Calculated properties

[PET-OMat-S (machine-learned potential)] β-AgI [P6₃mc, No. 186]: cell volume per atom = 36.4 Å3/atom; vs measured: volume 34.03 Å³/atom (diffraction)